Calculated properties

compound, symmetry, case, method, remark, result, experiment
RuNiSi2, Pmc21, -, DFT (PBEsol), without LO-TO splitting, highest optical phonon frequency at Γ 459 cm-1, -
SnCo2Li, Fm-3m, -, BLYP, -, polycrystalline Poisson's ratio ν (Hill average) 0.281; longitudinal wave speed c_L in a polycrystal 5.017 km s⁻¹; S-wave velocity of the polycrystalline material 2.770 km s⁻¹; Debye temperature from elastic wave velocities 383.7 K, -
MoWNb2S8, Pmm2, "(010) biaxial strain, ε = +2%", r²SCAN+D3(BJ), -, electronic DOS in a window of about ±0.4 eV centered on the Fermi energy 0.386 states/eV per atom; strain energy per atom 12.62 meV per atom; mean in-plane stress σ_∥ (positive = tensile) 5.136 GPa, -
ordered Hf0.5Zr0.5, P-6m2, -, DFT (PBE), -, S-wave velocity of the polycrystalline material 2.173 km s⁻¹; Debye temperature from elastic wave velocities 254.2 K, -
AlRuMnTa, F-43m, "(001) biaxial strain, ε = -1%", vdW-DF-cx, -, cell volume per atom 13.7 Å³/atom, -
scandium sesquiselenide (Sc2Se3), R-3m, -, MACE-MPA-0+D3(BJ) (machine-learned potential), -, lowest optical phonon frequency at Γ (imaginary shown as negative) 66.06 cm-1, -
ordered CdSe0.5Te0.5, P3m1, -, DFT (PBE), -, G_Hill 13.54 GPa; Hill Young's modulus E_H 36.42 GPa; stiffness matrix element C11 58.29 GPa; stiffness matrix element C12 32.08 GPa; stiffness matrix element C13 26.29 GPa, -
Ga4TeSe2S, Cm, "(001) biaxial strain, ε = -2.4%", DFT-LDA, -, cell volume per atom 21.4 Å³/atom, -
Al2GaInN4, P-6m2, under 8 GPa pressure, PBE+D3(BJ)-ATM, -, cell volume per atom 11.2 Å³/atom, -
tantalum(V) oxide (Ta2O5), Pmmn, "(010) biaxial strain, ε = -1%", DFT (PBEsol), -, hole eff. mass (directional harmonic avg.) 2.096 m_e, -
hcp elemental silver, P6_3/mmc, -, SCC-DFTB (tight binding), -, lowest optical phonon frequency at Γ (imaginary shown as negative) 39.56 cm-1, -
Al4Co2RhRu, Pmm2, uniaxial strain ε = +1.5% along [001], WC, -, electronic DOS in a window of about ±0.4 eV centered on the Fermi energy 0.406 states/eV per atom, -
ThCr2Si2-type Co2LaSi2, -, -, PET-OMat-S (machine-learned potential), -, cell volume per atom 16.1 Å³/atom, volume = 16.27 Å³/atom (diffraction)
AlGa3P3As, Cm, +3% biaxial (001) strain at constant perpendicular cell length, GFN1-xTB (tight binding), -, strain energy per atom 18.27 meV per atom; mean in-plane stress σ_∥ (positive = tensile) 4.061 GPa, -
TiZrBa2O6, Fm-3m, -, SCAN, -, theoretical direct band gap 2.739 eV, -
ordered In0.5Ga0.5P, P3m1, under 6 GPa pressure, HSE06@PBE, -, theoretical energy gap 1.59 eV, "In0.5Ga0.5P (alloy, F-43m) at ambient pressure: band gap = 1.9 eV (298 K, direct, random alloy (disordered Ga/In))"
Y2AlN3, Immm, -, DFT (r2SCAN), -, Debye temperature from elastic wave velocities 608.6 K, -
IrFeP, Amm2, -, TPSS, -, electronic DOS in a window of about ±0.2 eV centered on the Fermi energy 0.254 states/eV per atom; spin polarization around the Fermi energy -46.87 %; highest spin moment of any atom 2.401 μB, -
MgS, P63mc, "-2.25% biaxial strain in the (11-20) plane, other dimensions held", DFT (PBEsol), -, hole eff. mass (directional harmonic avg.) 0.685 m_e; strain energy per atom 9.309 meV per atom; mean in-plane stress σ_∥ (positive = tensile) -3.049 GPa, -
WNbO4, I-4m2, "(001) biaxial strain, ε = +0.8%", DFT (PBE), -, electronic DOS in a window of about ±0.2 eV centered on the Fermi energy 0.258 states/eV per atom; strain energy per atom 3.146 meV per atom; mean in-plane stress σ_∥ (positive = tensile) 5.779 GPa, -
SnTiMn2O6, R3, -, LDA+U, -, electron effective mass m* 1.03 m_e, -
Sr2BaSb2, Cmc2_1, -, PET-OMat-S (machine-learned potential), -, G_Hill 11.77 GPa; Hill Young's modulus E_H 30.29 GPa, -
WTe3O12, Pmm2, -, rVV10, "doubtful: the average over energy may be far from the value at the Fermi level itself, and can even change the other way", electronic DOS in a window of about ±0.4 eV centered on the Fermi energy 0.268 states/eV per atom, -
ordered Sn0.5Ge0.5P, I-42d, -, DFT-LDA, -, electronic DOS in a window of about ±0.2 eV centered on the Fermi energy 0.318 states/eV per atom, -
RuAl2, I4/mmm, -, MACE-MPA-0 (machine-learned potential), -, cell volume per atom 13.8 Å³/atom, -
ordered Ta0.75Nb0.25N, Pmm2, -, SCAN, doubtful: it includes the strain energy of another functional's geometry, energy relative to the ordered Imm2 structure 0.449 meV per atom, -
GaAl7N8, P3m1, -2.25% biaxial strain in the (0001) plane, HSE06@PBE, -, theoretical direct band gap 4.765 eV, -
NbMo3SSe7, P3m1, -, PBE+D3(BJ), -, formation energy -0.75 eV per atom, -
tetragonal perovskite RbTaO3, P4mm, -, DFT (PBE), -, G_Hill 65.26 GPa; Hill Young's modulus E_H 156.5 GPa; relative energy vs. the Amm2 polymorph -0.60 meV per atom; polycrystalline Poisson's ratio ν (Hill average) 0.199; longitudinal wave speed c_L in a polycrystal 4.799 km s⁻¹, -
monoclinic YLiO2, -, "(001) biaxial strain, ε = -1.2%", DFT (PBE), -, d_max from Li to its first coordination shell 1.975 Å; strain component in the direction normal to (001) 1.095 %, -
ZrSi4GeN8, I-4, "(001) biaxial strain, ε = +1.6%", GFN1-xTB (tight binding), -, cell volume per atom 11.3 Å³/atom, -
Al2Ga2SiO8, C2/m, "(001) biaxial strain, ε = +0.8%", DFT (PBE), -, theoretical energy gap 3.06 eV, -